Computed values

At the DFT-HSE06 level, triclinic F6PdSc (P-1, No. 2) shows a calculated band-gap energy of 0.00 eV.
At the DFT-HSE06 level, wurtzite gallium nitride (P6_3mc, No. 186) shows a calculated band-gap energy of 3.20 eV. When it is measured, the band gap is 3.51 eV (wurtzite, 2 K).
According to PBEsol+SOC, CoPt4Ni (P4/mmm) has a calculated band-gap energy of 0.00 eV.
At the PBE0 level, monoclinic Ag2NiO4Pd (P2/m, No. 10) ((001) biaxial strain, ε∥ = +2%, ε⊥ = 0) shows a calculated band-gap energy of 2.29 eV.
According to DFT-HSE06, 2H delafossite CuO2Y (+1.6% strain applied along the [0001] axis) has a calculated band-gap energy of 4.01 eV. Experiment gives unstrained CuO2Y (phase not stated) an optical gap of 3.5 eV.
At the DD-r²SCANH level, tetragonal Co2GaNb2Sb (I-42d, No. 122) shows a calculated band-gap energy of 1.20 eV.
At the WC level, tetragonal Bi2CaCs2Mg (P-4m2, No. 115) shows a calculated band-gap energy of 0.63 eV.
According to HISS+SOC, tetragonal Ag2MgZn (P4/mmm, No. 123) has a calculated band-gap energy of 0.00 eV.
At the DFT-HSE06 level, tetragonal AgTeTl (P4/nmm, No. 129) shows a calculated band-gap energy of 0.96 eV.
According to DD-r²SCANH, orthorhombic HgTe3Zn2 (Imm2, No. 44) has a calculated band-gap energy of 1.41 eV.
At the DFT-HSE06 level, tetragonal Ba2IrNZn (P4/mmm, No. 123) (+2% strain applied along the [110] axis) shows a calculated band-gap energy of 0.00 eV.
According to DFT-HSE06, tetragonal Ga3Ru2 (I4/mmm, No. 139) (+1.5% strain applied along the [100] axis) has a calculated band-gap energy of 0.00 eV.